Calculated properties

rhombohedral Ga<sub>3</sub>Al<sub>4</sub>P<sub>2</sub>As<sub>5</sub> [No. 160], Sn<sub>As</sub> (site 1 of 5), on 1 of 15 sublattice sites / TASK / calculated widest band gap in the vicinity of the Fermi level 1.220 eV / calculated HOMO-LUMO gap 0.000 eV
monoclinic LaO<sub>2</sub> [No. 12], Se<sub>O</sub> (5-fold site), on 1 of 36 sublattice sites / PBEsol / calculated widest band gap in the vicinity of the Fermi level 2.778 eV / calculated HOMO-LUMO gap 2.778 eV
rhombohedral Ga<sub>2</sub>Al<sub>3</sub>N<sub>5</sub> [No. 160] / HSE06 / calculated widest band gap in the vicinity of the Fermi level 4.227 eV / calculated HOMO-LUMO gap 4.227 eV; vs lab value: Al0.6Ga0.4N (alloy, wurtzite, P63mc): band gap = 4.72 eV (film, 295 K, optical transmission)
Ba2ZrSnO6 [I4/mmm] / BLYP / calculated widest band gap in the vicinity of the Fermi level 4.162 eV / calculated HOMO-LUMO gap 4.162 eV; vs lab value: BaZr0.5Sn0.5O3 (alloy, Pm-3m): band gap = 4.2 eV (UV-vis diffuse reflectance at room temperature)